{"formula": "Ni₆SiSe₂", "sg": "I4mm", "xc": "r2SCAN+rVV10", "remark": "doubtful: it includes the strain energy of another functional's geometry", "formation energy per atom [eV atom⁻¹]": -0.34}
{"formula": "Sr₃HfTi₂O₉", "sg": "P4/mmm", "xc": "vdW-DF", "effective mass of electrons [mₑ]": 0.65}
{"formula": "ZnFeNiO₄", "sg": "Imma", "xc": "DFT (PBE)", "formation energy per atom [eV atom⁻¹]": -1.16}
{"formula": "CoAg2Cu", "sg": "P-6m2", "case": "-0.5% biaxial strain in the (0001) plane", "xc": "DFT (PBE)", "average volume per atom [A^3/atom]": 14.7}
{"formula": "HfGe2TiO8", "sg": "Pmm2", "case": "+1% uniaxial strain along [010]", "xc": "PBE+D3(BJ)", "total energy per atom referenced to zero strain [meV/atom]": 0.518, "uniaxial stress (tension positive) [GPa]": 1.747}
{"formula": "HfSn₂N₄", "sg": "Pm", "xc": "PET-MAD-S 1.6 (machine-learned potential)", "average volume per atom [A^3/atom]": 16.3}
{"formula": "A15 Nb3Pt", "sg": "Pm-3n", "xc": "DFT (PBEsol)", "average volume per atom [A^3/atom]": 16.8, "experiment": "volume = 17.13 Å³/atom (diffraction)"}
{"formula": "ordered Hf₀.₂Ti₀.₈N", "sg": "I4/m", "case": "-3% biaxial strain parallel to (100)", "xc": "r2SCAN meta-GGA", "density of states within about 0.2 eV of the Fermi energy [states/eV per atom]": 0.409, "mean in-plane stress σ_∥ (positive = tensile) [GPa]": -21.84}
{"formula": "Ag7MnAs4", "sg": "P-42m", "case": "at 1 GPa", "xc": "MACE-MPA-0 (machine-learned potential)", "average volume per atom [A^3/atom]": 20.9}
{"formula": "WSSe", "sg": "P3̄m1", "case": "uniaxial [11̄00] strain of -2.4%", "xc": "GFN1-xTB (tight binding)", "wavenumber of the lowest-lying optical phonon at the Brillouin zone centre (negative if imaginary) [1/cm]": 22.86}
{"formula": "AlCu", "sg": "P4/mmm", "case": "uniaxial [110] strain of -0.75%", "xc": "EAM (force field)", "remark": "doubtful: it relaxed to a cell whose proportions differ from the given one's by over 8%", "average volume per atom [A^3/atom]": 12.6, "experiment": "unstrained AlCu (C2/m): volume = 14.03 Å³/atom (diffraction)"}
{"formula": "ordered Sn₀.₅Ge₀.₅", "sg": "Imm2", "case": "+1.2% biaxial strain parallel to (100)", "xc": "DFT (PBEsol)", "cell length a [Å]": 4.275, "b [Å]": 4.376, "unit-cell parameter c [Å]": 31.02, "crystallographic density D_x [g/cc]": 5.476, "mean NN distance [Å]": 2.622, "d_min(Ge–first shell) [Å]": 2.536}